Computed values

Q: What does r²SCAN give for RuCo3GeSi3 (space group R3)?
A: The volume is 11.7 Å³/atom.

Task: estimate the PET-OMAD-S (machine-learned potential) result for hexagonal Sn2SbCl (space group P-6m2, #187).
Answer: volume 29.4 Å³/atom

Q: What does GFN1-xTB (tight binding) give for SiC (space group P-6m2) (-1% uniaxial strain along [1-100])?
A: The volume is 15.9 Å³/atom.
As measured, unstrained SiC (R3m) has a volume of 10.33 Å³/atom (diffraction).

Q: What does MACE-MPA-0 (machine-learned potential) give for tetragonal ordered Hg0.75Cd0.25S0.5Te0.5 (space group P4/mmm, #123) (1.5 GPa)?
A: The volume is 25.1 Å³/atom.

Task: estimate the PET-OMat-S (machine-learned potential) result for monoclinic ZrWO4 (space group Pc, #7).
Answer: volume 11.8 Å³/atom

Task: estimate the vdW-DF2 result for rhombohedral LiMg5O3F5 (space group R3m, #160).
Answer: volume 11.8 Å³/atom

Task: estimate the PBE result for orthorhombic NbW2IrO8 (space group Cmmm, #65).
Answer: volume 11.5 Å³/atom

Task: estimate the r²SCAN result for In3AlN2Sb2 (space group Cmm2) (at 2 GPa).
Answer: volume 21.6 Å³/atom

Task: estimate the PBEsol result for monoclinic Bi2RuFeO6 (space group C2/m, #12) (3 GPa) (remark: doubtful).
Answer: volume 11.8 Å³/atom

Task: estimate the PBEsol result for hexagonal Fe3N (space group P6322, #182) (+1% equibiaxial strain in (11-20)).
Answer: volume 9.8 Å³/atom
When unstrained Fe3N (P6322) is measured, the volume is 10.58 Å³/atom (diffraction).

Task: estimate the PBE result for monoclinic PtCrO2 (space group C2/m, #12) (under uniaxial strain of -3% in the [001] direction).
Answer: volume 11.2 Å³/atom

Q: What does PBE give for HfWO5 (space group Pmn21) (+2% biaxial strain in the (010) plane)?
A: The volume is 15.0 Å³/atom.

Q: What does PET-OMat-S (machine-learned potential) give for cubic HfSiO4 (space group F-43m, #216) (under uniaxial strain of -2.4% in the [111] direction)?
A: The volume is 23.2 Å³/atom.
As measured, unstrained HfSiO4 (I41/amd) has a volume of 10.73 Å³/atom (diffraction).

Q: What does PBEsol give for orthorhombic NbPtNi (space group Imm2, #44)?
A: The volume is 14.2 Å³/atom.

Q: What does MACE-MPA-0 (machine-learned potential) give for monoclinic CrTiCN (space group Cm, #8) (+3% equibiaxial strain in (001))?
A: The volume is 9.1 Å³/atom.

Q: What does PBE give for tetragonal Zr4CAs4 (space group I4/mmm, #139) (-3.6% equibiaxial strain in (001))?
A: The volume is 25.8 Å³/atom.